{"compound": "strontium vanadium oxide Sr4V4O11", "space_group": "C2/m", "method": "HSE06", "V/N [Å3/atom]": 12.3}
{"compound": "cubic perovskite KUO3 (1 0 0) surface", "method": "r2SCAN", "E_surf [J m-2]": 0.91}
{"compound": "tetragonal TiIr", "experiment": "volume = 14.74 Å³/atom (diffraction)", "method": "r2SCAN", "V/N [Å3/atom]": 14.9}
{"compound": "Ga4GeSb2Te", "space_group": "I-42m", "method": "r²SCAN+rVV10", "magnetic moment [μB/atom]": 0.00}
{"compound": "lanthanum palladium sulfide LaPd3S4", "space_group": "Pm-3n", "method": "a calculation of the electrons' pair interaction (RPA screening on LDA's bands, with Morel-Anderson retardation)", "μ* (ħω_ph = 25 meV)": 0.16}
{"compound": "copper cadmium aluminum selenide CuCd2AlSe4", "space_group": "Cm", "method": "r2SCAN", "crystal density [g/cm3]": 5.22, "energy above the convex hull of competing phases [meV per atom]": 60, "E_coh [eV/atom]": 3.17}
{"compound": "ordered Cs0.75Na0.25Pb", "space_group": "Cmcm", "method": "r2SCAN", "E_f [eV/atom]": -0.40}
{"compound": "Ag3PTe4", "space_group": "Pmn2_1", "method": "HSE06", "calculated E_gap [eV]": 0.64}
{"compound": "lanthanum palladium phosphide LaPdP", "space_group": "P6_3/mmc", "method": "r2SCAN", "E_f [eV/atom]": -1.44}
{"compound": "1T-ZrS2", "space_group": "P-3m1", "system": "ISPIN = 1", "experiment": "ZrS2 (hexagonal, P-3m1): density = 3.87 g/cm³", "method": "r²SCANh", "calculated minimum direct band gap [eV]": 2.59, "crystal density [g/cm3]": 3.59}
{"compound": "NbTe3", "space_group": "Cmcm", "method": "HSE06 with spin-orbit coupling", "Eg(HSE06) − Eg(HSE06+SOC) [eV]": 0.00, "HSE06 gap w/o SOC [eV]": 0.00}
{"compound": "TaAsTe", "space_group": "Immm", "method": "r²SCAN+rVV10", "crystal density [g/cm3]": 10.15, "energy above the convex hull of competing phases [meV per atom]": 88, "E_coh [eV/atom]": 5.04, "electronic density of states at the Fermi level N(EF) [per eV per atom]": 0.44}